Computed values

* calcium stannate (space group Pnma): r²SCAN formation energy from the elements -2.50 eV atom⁻¹
* MnGeO3 (space group Pbca): r2SCAN+rVV10 spin magnetic moment μ_S on the manganese atom 4.13 μ_B; vs measured: ordered moment 4.37 μB (orthopyroxene (enstatite type), for Mn, 1.1 K, first Mn sublattice, neutron diffraction)
* MnP-type palladium monogermanide: HSEsol volume per atom 15.6 A^3/atom; vs measured: volume 15.75 Å³/atom (diffraction)
* Ag2MoO4 (space group Fd-3m): r²SCAN static dielectric constant κ 10.0; vs measured: static permittivity 8.08 (ceramic, microwave, sintered at 450 C)
* cubic Laves phase LuAl₂ (space group Fd3̄m): r2SCAN+D4 formation energy from the elements -0.54 eV atom⁻¹
* EuIG (europium iron garnet): revPBE spin magnetic moment μ_S on the europium atom 6.18 μ_B, spin magnetic moment μ_S on the iron atom 3.56 μ_B
* hcp rhenium (space group P6₃/mmc): PBE0 volume per atom 14.6 A^3/atom; vs measured: volume 14.71 Å³/atom (diffraction)
* cadmium telluride, geometry: r2SCAN-rVV10: B3LYP calculated direct gap E_g^dir 1.75 eV; vs measured: band gap 1.45 eV (298 K)
* delta-yttrium sulfide: r2SCANh length of lattice vector a 10.195 Å, unit-cell edge length b 4.032 Å, c-axis lattice parameter 17.628 Å, interaxial angle β 98.64 °
* calcium metagermanate perovskite (space group Pnma): revTPSS G_iso 108 GPa, isotropic Young's modulus 272 GPa, isotropic Poisson ratio ν 0.255, elastic tensor component C11 314 GPa, elastic tensor component C12 114 GPa, elastic tensor component C13 112 GPa; vs measured: shear modulus 109 GPa (perovskite, isotropic aggregate value)
* HfAg (space group P4/nmm): revPBE+D3 volume per atom 18.8 A^3/atom
* 2-manganese tetraphosphide: vdW-DF-cx spin magnetic moment μ_S on the manganese atom 0.00 μ_B
* perovskite europium manganite: HSEsol magnetic moment 0.40 Bohr magnetons per atom
* Cs₃Cu₂I₅ (cesium copper iodide) (space group Pnma), geometry: r2SCAN-rVV10: r2SCAN with spin-orbit coupling calculated direct gap E_g^dir 2.93 eV; vs measured: optical gap 4.1 eV (300 K, lowest peak of the photoluminescence excitation spectrum)
* NaBaP₃O₉ (space group P2₁2₁2₁): SCAN volume per atom 13.9 A^3/atom; vs measured: volume 14.02 Å³/atom (diffraction)
* rock-salt titanium carbide: LDA G_iso 199 GPa, isotropic Young's modulus 483 GPa, isotropic Poisson ratio ν 0.216, elastic tensor component C11 592 GPa, elastic tensor component C12 128 GPa, elastic tensor component C13 128 GPa; vs measured: shear modulus 193 GPa (298 K), Young's modulus 460 GPa (293 K), Poisson's ratio 0.188 (NaCl type, ceramic, 296 K, hot pressed, porosity below 2%), C11 500 GPa (cubic, single crystal, 298 K), C12 110 GPa (single crystal)